When monoclinic Bi₂GeS₂Te₂ in Cm, no. 8 (at 4 gigapascals) is calculated with hybrid DFT (HSE06), the computed E_g is 0.4 eV.

When monoclinic AlLa₂LuO₆ in C2/m, no. 12 (-1.6% uniaxial strain parallel to [001]) is calculated with HSE06@PBE, the computed E_g is 6.0 eV.

Measurements on MoSe0.5S1.5 (alloy, P63/mmc) find an optical gap of 1.79 eV (1 layer, photoluminescence). When trigonal ordered MoSe₀.₅S₁.₅ in P3m1, no. 156 (biaxial ε_∥ = +0.8%, (0001) plane) is calculated with HSE06@PBE, the computed E_g is 1.2 eV.

When orthorhombic MgPb₂Se₂Te in Imm2, no. 44 is calculated with GLLB-SC, the computed E_g is 1.4 eV.

When unstrained Fe (Im-3m) is measured, the band gap is 0 eV (a metal, no gap). When tetragonal Fe in I4/mmm, no. 139 (sheared by +4.5% between the [100] and [001] axes) is calculated with DFT-PBEsol, the computed E_g is 0.0 eV.

We ran DFT (r2SCAN) on orthorhombic O₄TeTi in Cmmm, no. 65 and found that its computed E_g is 0.9 eV.

When hexagonal AsCu₃P in P6̄m2, no. 187 is calculated with PBE+D3, the computed E_g is 0.0 eV.

When a sheet of MoSnS2Te2 is calculated with DFT-PBEsol, the computed E_g is 0.0 eV.

When ZrPbSi2O8 in Pmmm is calculated with hybrid DFT (HSE06), the computed E_g is 1.8 eV.

We ran DFT (LDA) on Sn7ZnO8 in Pmm2 (-1% biaxial strain in the (001) plane) and found that its computed E_g is 0.6 eV.

When NbSSe in R3m is calculated with r2SCAN+rVV10, the computed E_g is 0.0 eV.

As measured, unstrained SiC (4H, P63mc) has a band gap of 3.26 eV (300 K). When rock-salt SiC in Fm-3m (+2% biaxial strain in the (001) plane) is calculated with DFT-PBEsol, the computed E_g is 0.0 eV.

When hexagonal Ba₂H₃NO₆ in P6̄2m, no. 189 is calculated with HSE06@PBE, the computed E_g is 4.5 eV.

We ran DFT (r2SCAN) on orthorhombic Na₂NbO₆Ta in Pmm2, no. 25 (at 12 gigapascals) and found that its computed E_g is 2.5 eV.

We ran GW (G0W0 from PBE) on marcasite FeS₂ in Pnnm, no. 58 and found that its computed E_g is 0.7 eV.

Experiment gives MoSe2 (R3m) an optical gap of 1.54 eV (nanostructure, 1 layer, photoluminescence). We ran GW (G0W0 from PBEsol) on rhombohedral MoSe₂ and found that its computed E_g is 1.2 eV.

We ran HSE06@PBE on In2GaAlS6 in P-6m2 and found that its computed E_g is 1.3 eV.

When a sheet of CoBr2 (on the lattice of CoCl2) is calculated with hybrid DFT (HSE06), the computed E_g is 2.9 eV.

We ran HSEsol on a sheet of SnGeSe4 (-2.4% biaxial strain in its plane) (remark: doubtful: the step to a band edge, which was taken from another method's bands, may not hold here) and found that its computed E_g is 0.7 eV.

When orthorhombic Se₃Sr₂Te₃Zr₂ in Amm2, no. 38 (in the Ba₂Zr₂Se₃Te₃ lattice) is calculated with DFT-PBE, the computed E_g is 0.0 eV.

We ran HSE06@PBE on orthorhombic AsGa₃PSb in Imm2, no. 44 and found that its computed E_g is 1.0 eV.

Experimentally, AgO3Sb (Fd-3m) has an optical gap of 2.3 eV (at room temperature, by spectroscopic ellipsometry, on a polished pressed pellet). When cubic pyrochlore AgO₃Sb is calculated with hybrid DFT (HSE06), the computed E_g is 1.7 eV.

When unstrained In0.5Ga0.5Sb (alloy, F-43m) is measured, the band gap is 0.34 eV. When CuPt-ordered In₀.₅Ga₀.₅Sb (biaxial ε_∥ = -2%, (0001) plane) is calculated with WC, the computed E_g is 0.0 eV.

We ran HSE06@PBE on monoclinic AlGaN₄Y₂ in Cm, no. 8 and found that its computed E_g is 2.4 eV.